Crystal	Symmetry	System	Method	Remark	Result	experimental value
IrAsP	P21/c	193Ir Mössbauer spectrum	r2SCAN	-	electric quadrupole splitting at the iridium nucleus 3.03 mm/s; principal component of the electric field gradient at the iridium site 18.2 ×10²¹ V/m²; (Vxx − Vyy)/Vzz at the Ir site 0.71	-
Ca3FN3Si	C2/c	hole-type charge carriers	r2SCAN + SOC	-	maximum PF/τ at 300 K 9.0 ×10¹⁰ W/(m K² s); maximum PF/τ at 600 K 12 ×10¹⁰ W/(m K² s); maximum PF/τ at 900 K 13 ×10¹⁰ W/(m K² s)	-
FeIrNiTa	Pmmm	-	r2SCAN	-	(Vxx − Vyy)/Vzz at the Ta site 0.61; highest-frequency Ta NQR line 96.8 MHz; principal component of the electric field gradient at the iron site -3.83 ×10²¹ V/m²	-
amorphous YO0.91N0.39–4H-SiC interface	-	-	r2SCAN with hybrid band edges	a learned potential made the glass; this method missed its lab check	valence band step from YO0.91N0.39 to 4H-SiC 0.566 eV	-
garnet Al5O12Y3	Ia-3d	V(O)-mediated N(O) diffusion, q=-1	r2SCAN	only the highest hops were relaxed with spin polarisation	migration energy barrier E_mig (for transport at least along [1 -1 -1]) 3.19 eV	-
skutterudite IrSb3	-	-	revTPSS	-	ΔEf -0.31 eV/atom	formation enthalpy = -182 kJ/mol, or -0.4716 eV/atom (powder, high-temperature direct synthesis calorimetry)
Ba4N4Zr	P-1	-	r2SCAN	-	effective mass of the electron polaron 1.3 m_e	-
monoclinic Bi2Se3O10(100) grown on tetragonal PtS(112)	-	-	r2SCAN+rVV10 with HSE06 band edges	this method missed its lab check	conduction band step from PtS to Bi2Se3O10 0.51 eV	-
HoO3V	P21/c	-	r2SCAN+U shifted to the HSE06 gap	-	refractive index for 589 nm light polarised parallel to the b-axis 2.17; n (λ = 589 nm, E at 4° to c) 2.18; n(589 nm) nearly ⊥ bc 2.33	-
La2NiO6Zn	C2/m	-	r2SCAN+U	-	h⁺ polaron eff. mass 1.9 m_e	-
FePtTi2	P4/mmm	-	r2SCAN	-	principal component of the electric field gradient at the platinum site -17.0 ×10²¹ V/m²; (Vxx − Vyy)/Vzz at the Pt site 0.00	-
Mg4RuPtGe2	P-6m2	-	r2SCAN	-	principal component of the electric field gradient at the platinum site 7.69 ×10²¹ V/m²; (Vxx − Vyy)/Vzz at the Pt site 0.00	-